{"formula": "monoclinic Ca8Ga2Sn", "sg": "C2/m, No. 12", "xc": "r2SCAN meta-GGA", "atomic volume [Å³ per atom]": 31.5}
{"formula": "HfMoAl", "sg": "Pnma", "xc": "r2SCAN meta-GGA", "ε_2 at 3 eV excluding the intraband (Drude) term": 16, "ε_2 at 5 eV excluding the intraband (Drude) term": 9.8}
{"formula": "LiTh2Si2", "sg": "P4/mbm", "xc": "r2SCAN meta-GGA", "spectral reflectance R(λ) at 450 nm [%]": 57, "spectral reflectance R(λ) at 550 nm [%]": 55, "spectral reflectance R(λ) at 633 nm [%]": 54, "spectral reflectance R(λ) at 650 nm [%]": 54}
{"formula": "hexagonal FeTa3S6", "sg": "P6322, No. 182", "xc": "r2SCAN meta-GGA", "volumetric mass density [g/cm³]": 7.40}
{"formula": "Ti2TaS6", "sg": "P-31m", "xc": "r2SCAN+rVV10", "electric field gradient (EFG) V_zz at titanium nuclei [×10²¹ V/m²]": -2.68, "EFG asymmetry parameter η at the Ti site": 0.00, "magnitude of the Ti quadrupole coupling constant [MHz]": 16.0, "highest zero-field quadrupole resonance frequency of the Ti nuclei [MHz]": 3.42, "electric field gradient (EFG) V_zz at tantalum nuclei [×10²¹ V/m²]": -11.7, "EFG asymmetry parameter η at the Ta site": 0.00}
{"formula": "trigonal YSc3Zn8", "sg": "P3m1, No. 156", "xc": "r2SCAN meta-GGA", "E_f [eV atom⁻¹]": -0.38}
{"formula": "tetragonal TaV2Fe3", "sg": "P4/mmm, No. 123", "xc": "r2SCAN meta-GGA", "unscreened Drude plasma energy [eV]": 4.37, "minimum principal-axis bare plasma energy ħω_p,min [eV]": 3.09, "lowest bulk plasmon energy [eV]": 16.65, "solar absorptance at zero transmittance [%]": 40, "visible transmittance T_vis at a film thickness of 10 nm [%]": 24, "width of the photon-energy range with hyperbolic dispersion [eV]": 0.00}
{"formula": "tetragonal NaCe5Te8", "sg": "I-4, No. 82", "xc": "r2SCAN+rVV10", "m_e* (∥ ab) [m0]": 36, "electron effective mass m_e* along the c direction [m0]": 48}
{"formula": "cubic V2WMo", "sg": "F-43m, No. 216", "xc": "r2SCAN meta-GGA", "wavelength of the dip in reflectivity [nm]": 400, "dip reflectance [%]": 51}
{"formula": "trigonal CsCdIrBr6", "sg": "P312, No. 149", "case": "193Ir Mössbauer parameters", "xc": "r2SCAN+rVV10", "Ir Mössbauer isomer shift with respect to iridium metal [mm/s]": -1.95}
{"formula": "PtRh2Te2", "sg": "Ibam", "xc": "r2SCAN meta-GGA", "real permittivity ε′ at 633 nm": 0.43, "imaginary part of the dielectric constant at a wavelength of 633 nm": 23}
{"formula": "monoclinic C6H4LiNO3", "sg": "C2/c, No. 15", "xc": "r2SCAN+rVV10", "electric field gradient (EFG) V_zz at lithium nuclei [×10²¹ V/m²]": -0.078, "EFG asymmetry parameter η at the Li site": 0.37, "magnitude of the Li quadrupole coupling constant [MHz]": 0.075, "highest zero-field quadrupole resonance frequency of the Li nuclei [MHz]": 0.039, "electric field gradient (EFG) V_zz at nitrogen nuclei [×10²¹ V/m²]": 3.43, "EFG asymmetry parameter η at the N site": 0.14}
{"formula": "ScMn2Al5", "sg": "I4/mmm", "xc": "r2SCAN meta-GGA", "logarithmic volume derivative of the magnetic moment": 1.56, "incompressibility K [GPa]": 84.9}
{"formula": "tetragonal La2YAs2", "sg": "P4/mbm, No. 127", "xc": "r2SCAN+rVV10", "DOS at the Fermi level [per eV per atom]": 0.76}
{"formula": "hexagonal CaScB4", "sg": "P6/mmm, No. 191", "xc": "r2SCAN meta-GGA", "unscreened Drude plasma energy [eV]": 3.95, "minimum principal-axis bare plasma energy ħω_p,min [eV]": 1.41, "lowest bulk plasmon energy [eV]": 18.16, "solar absorptance at zero transmittance [%]": 55, "visible transmittance T_vis at a film thickness of 10 nm [%]": 41, "width of the photon-energy range with hyperbolic dispersion [eV]": 0.44}
{"formula": "C4H16N10O6S", "sg": "P-1", "xc": "r2SCAN+rVV10", "atomic volume [Å³ per atom]": 8.6, "experiment": "volume = 8.96 Å³/atom (120 K, diffraction)"}